Calculated properties

Q: What does PBE+D3(BJ) give for Sb$_{2}$OSe$_{2}$ (P4/nmm) (uniaxial strain ε = -2% along [100])?
A: The energy relative to the unstrained cell is 2.432 meV/atom and the uniaxial stress, positive in tension is -1.766 GPa.

Q: What does PBEsol give for WMoO6 (P4/nmm) (+3% biaxial strain in the (001) plane)?
A: The strain normal to the (001) plane is -2.180 %.

Task: estimate the PBE result for BaSrCu$_{2}$O$_{4}$ (Amm2) (uniaxial strain ε = +1.6% along [100]).
Answer: lattice constant a 4.125 Å, lattice constant b 3.833 Å, lattice constant c 16.38 Å, density 5.337 g/cm³, mean distance to the nearest neighbour 2.069 Å and shortest distance from Cu to its first shell of neighbours 1.872 Å

Task: estimate the PBE result for a freestanding sheet of WCrO$_{6}$ (biaxially strained in plane by +1%).
Answer: energy relative to the unstrained cell 0.635 meV/atom and mean in-plane stress, positive in tension 0.945 N/m

Task: estimate the PBEsol result for BST 50/50 (BaSrTi$_{2}$O$_{6}$) (Pm) ((001) plane strained biaxially by +1.2%) (remark: doubtful).
Answer: hole mass (harmonic mean over directions) 1.237 m_e

Q: What does PBE give for CuIn$_{4}$GaS$_{8}$ (F$\bar{4}$3m)?
A: The energy of formation is -0.5 eV/atom.

Task: estimate the PBE result for Hf$_{2}$SnSiO$_{8}$ (Imm2).
Answer: hole mass (harmonic mean over directions) 1.979 m_e and energy relative to the Cmm2 order -9.421 meV/atom

Task: estimate the PBE result for fluorite-type CoSi2 (Fm-3m) (remark: without LO-TO splitting).
Answer: top optical phonon 331 cm-1

Q: What does PBE give for Li$_{3}$Ga (Fm$\bar{3}$m) (uniaxial strain ε = +1% along [111])?
A: The volume is 16 Å³/atom.

Q: What does HSE06@PBE give for M'-type yttrium orthotantalate?
A: The calculated smallest direct gap is 6.377 eV.
Experimentally, YTaO4 (C2/c) has an optical gap of 5.0 eV (single crystal, absorption edge from Tauc plots of polarized transmittance).

Q: What does MEAM (force field) give for rock-salt titanium mononitride (Fm$\bar{3}$m) ((001) plane strained biaxially by +1.5%) (remark: without LO-TO splitting)?
A: The top optical phonon is 500 cm-1.

Q: What does r2SCAN give for KCoV2O7 (P2/c)?
A: The net moment is 0.0 μB/atom.

Task: estimate the PBEsol result for ScInAl2O6 (P-3m1) (at 3 GPa).
Answer: hole mass (harmonic mean over directions) 1.553 m_e

Q: What does rev-vdW-DF2 give for CoNbSe4 (P-6m2)?
A: The volume is 20 Å³/atom.

Task: estimate the PET-OMat-S (machine-learned potential) result for NbPt2Si3 (Pmc21).
Answer: volume 16 Å³/atom

Task: estimate the PBEsol result for Ti$_{2}$MnFe (P4/mmm).
Answer: net moment 0.1 μB/atom

Task: estimate the PBE+D3(BJ) result for aluminium tantalate (AlTaO$_{4}$) (P$\bar{6}$m2).
Answer: density 6.655 g/cm³, mean distance to the nearest neighbour 2.018 Å, lattice constant a 2.925 Å, lattice constant c 18.31 Å and mean distance from the O site to its 3 nearest neighbours 2.018 Å
Experimentally, AlTaO4 (alumotantite, Pbcn) has a density of 7.47 g/cm³.

Q: What does HSEsol give for trizinc diarsenide (Zn$_{3}$As$_{2}$) (P4$_{2}$/nmc) (lattice fixed to that of Zn$_{3}$P$_{2}$) (remark: doubtful: a control may not isolate what it is meant to, or may not be quite as described)?
A: The calculated band gap is 0.7 eV.
In the lab, unstrained Zn3As2 (I41/acd) shows a band gap of 1.0 eV.

Q: What does HSE06 give for ScGaAl$_{4}$N$_{6}$ (Cm)?
A: The calculated smallest direct gap is 4.813 eV.

Task: estimate the PET-MAD-S 1.6 (machine-learned potential) result for HgZnSSe (P3m1).
Answer: energy of formation -0.6 eV/atom

Q: What does PBEsol give for ordered Ba0.5Sr0.5HfO3 (P4/mmm)?
A: The energy of formation is -3.5 eV/atom.

Task: estimate the PBE result for L12 Pd$_{3}$Fe ((001) plane strained biaxially by +2.4%).
Answer: density of states within about 0.2 eV of the Fermi level 0.933 states/eV per atom, mean Fermi velocity 2.963 10⁵ m/s, spin polarisation near the Fermi level -49.36 %, largest spin moment on one atom 3.305 μB, energy relative to the unstrained cell 9.002 meV/atom and mean in-plane stress, positive in tension 3.759 GPa
As measured, unstrained Pd3Fe (Cu3Au type, Pm-3m) has an ordered moment of 2.73 μB (for Fe, 300 K, neutron diffraction and magnetization).

Q: What does PBE give for GaAlO3 (Cm)?
A: The mean electron mass is 0.31 m_e.

Task: estimate the HSE06 result for Ti$_{2}$GeO$_{6}$ (C2).
Answer: calculated band gap 5.5 eV